At the r²SCAN level, Cu₃AsSe₄ in P-43m shows a density of states within about 0.4 eV of the Fermi energy of 0.413 states/eV per atom.

At the rVV10 level, a two-dimensional structure of Li₂HOCl in P4mm (3 layers) (remark: doubtful) shows an electron work function of 8.57 eV.

According to PBEsol, a neutral Zn vacancy (site 1 of 2) in Zr4Zn3Al in P4/mmm (32-atom cell, from the pure elements) has a ΔEf of 2.14 eV.

At the PET-OMat-S (machine-learned potential) level, Sc4Hf5ZrCo4 in P1 shows a transverse sound velocity vt of the polycrystalline aggregate of 1.974 km s⁻¹ and a Debye characteristic temperature from elastic data of 245.8 K.

At the r2SCAN+SOC level, the (11-20) surface of Ga3B2P3Sb2 in R3m (5.6 Å film) shows a valence band maximum below the vacuum level of 5.00 eV.

At the PBEsol level, Ca₃Ag₇Zn₂ in R-3m shows a wavenumber of the lowest-lying optical phonon at the Brillouin zone centre (negative if imaginary) of 49.83 cm⁻¹.

At the optB88-vdW level, a two-dimensional structure of InGaSTe in R3m (1 layer) (remark: doubtful) shows a conduction band minimum below the vacuum level of 4.76 eV.

According to HSE06, Zn substituting for Ag in TiAg2Al9 in P4/mmm (1 in 8) has a substitution energy of -0.27 eV.

At the LDA level, a neutral Au vacancy in Sr2Au3Ga6 in P31m (33-atom cell) shows a density of states within about 0.4 eV of the Fermi energy of 0.417 states/eV per atom.

At the SOGGA level, the Ti_Zr× defect in Zr₂Ti₃C₅ in R-3m (40-atom cell) shows a density of states within about 0.4 eV of the Fermi energy of 0.174 states/eV per atom.

According to PBEsol, Au₂C₃SeS₂ in P-1 has an atomic volume of 17.8 Å³/atom.

At the PBEsol level, La₃Ru in Pnma shows a density of states within about 0.4 eV of the Fermi energy of 1.137 states/eV per atom.

Experiment gives FeVO4 (P2/c) a bulk modulus of 174 GPa (high-pressure powder XRD). According to PBEsol, FeVO₄-IV (remark: not the ground state) has an incompressibility of 179 GPa.

According to HSE06, the La_Ba defect in double perovskite Ba₂LuTaO₆ (1 in 8) has a calculated largest spacing between adjacent energy levels near the Fermi level of 4.995 eV and a calculated energy separation between the highest filled and lowest empty states of 0.000 eV.

At the BEEF-vdW level, a (110)-oriented Ni₄CuAl₅ surface in P4/mmm (8.2 Å film) (remark: doubtful) shows a density of states within about 0.2 eV of the Fermi energy of 0.447 states/eV per atom.

According to HISS, a (110) film of BaInTaO5 (about 11 Å thick (on the ordered crystal's own axes)) has a valence band maximum below the vacuum level of 7.03 eV.